Calculated properties

| formula | space group | case | functional | remark | result | measured |
|---|---|---|---|---|---|---|
| SnSi4CGe4 | R3m | - | PBE | - | N(E) within ~0.2 eV of E_F 0.117 states/eV per atom | - |
| rhombohedral NbSi₄CGe₄ | R3m | - | MACE-MPA-0 (machine-learned potential) | - | G_VRH 19.50 GPa; Young's modulus E in the Hill approximation 53.72 GPa; elastic constant C11 90.12 GPa; elastic constant C12 57.38 GPa; elastic constant C13 57.56 GPa; elastic constant C33 150.0 GPa | - |
| Mg4HgO5 | Immm | - | HSE03 | - | computed bandgap 1.94 eV | - |
| monoclinic ordered In₀.₅Ga₀.₅Sb | Cm | - | PBEsol+SOC | - | N(E) within ~0.2 eV of E_F 0.415 states/eV per atom | - |
| hexagonal ordered YIn₀.₅Ga₀.₅O₃ | P6̄m2 | at a pressure of 3 GPa | LDA | - | volume 12.7 Å³ per atom | - |
| cubic Rb | Fm3̄m | - | PET-OMat-S (machine-learned potential) | - | G_VRH 1.98 GPa; Young's modulus E in the Hill approximation 4.93 GPa; elastic constant C11 4.79 GPa; elastic constant C12 2.37 GPa; elastic constant C44 2.77 GPa | Rb (Im-3m): Young's modulus = 2.3 GPa; Rb (bcc, Im-3m): shear modulus = 0.91 GPa |
| tetragonal CuAl₂ | I4/mmm | - | PBE | - | N(E) within ~0.2 eV of E_F 0.346 states/eV per atom; Fermi velocity averaged over the Fermi surface 11.47 10⁵ m/s | - |
| rock salt CoH | - | - | r2SCAN | - | ΔE_f 0.07 eV/atom | - |
| Ge2HfN4 | Cc | - | PBEsol | - | average Hf-site bond length (4 nearest neighbors) 2.106 angstrom | - |
| monoclinic InGaO₃ | Cm | ε_[010] = +1.5%, uniaxial | PBE+D3 | - | volume 12.5 Å³ per atom | unstrained InGaO3 (P63/mmc): volume = 11.42 Å³/atom (diffraction) |
| rhombohedral NiZnTi₂O₆ | R3 | - | PBEsol | - | lattice parameter a 5.036 angstrom; c 13.69 angstrom; density 5.231 g/cc; mean nearest-neighbour (NN) spacing 1.903 angstrom; shortest Zn nearest-neighbour distance 2.008 angstrom; d_max from Zn to its first coordination shell 2.216 angstrom | - |
| orthorhombic CoAs | Cmc2₁ | - | PBEsol | - | volume 13.2 Å³ per atom | CoAs (Cmcm): volume = 13.43 Å³/atom (diffraction) |
| GaAlB2N4 | Cm | -2% biaxial strain in the (100) plane | r²SCAN+D3(BJ) | - | hole conductivity effective mass (directional harmonic mean) 0.736 m₀; energy relative to the unstrained structure 13.45 meV per atom; mean in-plane stress (negative in compression) -13.29 GPa | - |
| Co2SbAsS2 | P21 | +1.6% biaxial strain in the (001) plane | PBE | - | lattice parameter a 5.807 angstrom; length of lattice vector b 5.812 angstrom; c 5.695 angstrom; density 6.544 g/cc; mean nearest-neighbour (NN) spacing 2.352 angstrom; shortest As nearest-neighbour distance 2.398 angstrom | - |
| orthorhombic Os₂B₃C | Pmn2₁ | at a pressure of 12 GPa | MACE-MPA-0 (machine-learned potential) | - | volume 8.6 Å³ per atom | - |
| α-TiNBr | Pmmn | - | r²SCAN+rVV10 | - | volume 18.2 Å³ per atom | volume = 18.26 Å³/atom (diffraction) |
| orthorhombic Ta₂NbSi₆ | C222 | +1.6% isotropic strain within the (100) plane | PBE | - | N(E) within ~0.2 eV of E_F 0.397 states/eV per atom; energy relative to the unstrained structure 10.26 meV per atom; mean in-plane stress (negative in compression) 6.813 GPa | - |
| orthorhombic AuAgGa₄ | Pmn2₁ | -0.8% isotropic strain within the (010) plane | PBEsol | - | N(E) within ~0.4 eV of E_F 0.324 states/eV per atom; energy relative to the unstrained structure 0.899 meV per atom; mean in-plane stress (negative in compression) -0.880 GPa | - |
| Y2ScAlN4 | P2/m | - | LDA | - | ΔE_f -1.91 eV/atom | - |
| Si₃C₅ | - | freestanding sheet, isotropic in-plane strain of +1.6% | LDA | doubtful | ionization potential (IP) 5.23 eV | - |
| orthorhombic Ga₅NP₃As | Imm2 | - | r2SCAN | - | polycrystalline P-wave velocity 6.097 km s⁻¹; transverse sound velocity v_t of the polycrystalline aggregate 3.558 km s⁻¹; θ_D from the mean sound velocity 443.2 K | - |
| W2S3Se | - | sheet, -1.5% uniaxial strain along a shortest lattice vector | HSE06@PBE | - | computed bandgap 2.42 eV | - |
| Ge2SiC3 | P3m1 | - | LDA | - | ΔE_f 0.28 eV/atom | - |
| WMoO4 | - | sheet | LDA | - | computed lowest direct bandgap 1.752 eV | - |